Calculated properties

Task: estimate the HSE06 result for Na2PbSb2 (Ibam).
Answer: formation energy -0.2 eV/atom

Task: estimate the PET-OMat-S (machine-learned potential) result for Cr7Ir (I4/mmm).
Answer: bulk modulus 208 GPa

Task: estimate the LDA result for Zr2CAs (P63/mmc).
Answer: formation energy -1.1 eV/atom

In experiments on YAlO3 (P63/mmc), the volume is 12.34 Å³/atom (diffraction).
Q: What does LDA give for cubic perovskite yttrium orthoaluminate (Pm-3m)?
A: The volume is 10 Å³/atom.

Q: What does r²SCAN give for BeZnTe2 (Pmn21) (+2.4% uniaxial strain along [001], other dimensions held)?
A: The static dielectric constant is 10.

Task: estimate the RPA@r2SCAN result for IrPd3 (Pm-3m).
Answer: formation energy 0.1 eV/atom

Q: What does r²SCAN give for MgIn2P2 (R-3m) (remark: without LO-TO splitting)?
A: The highest zone-center phonon frequency is 289 cm-1.

Q: What does LDA give for LiNbO3-type zinc metagermanate (uniaxial strain ε = +1% along [11-20])?
A: The volume is 9 Å³/atom.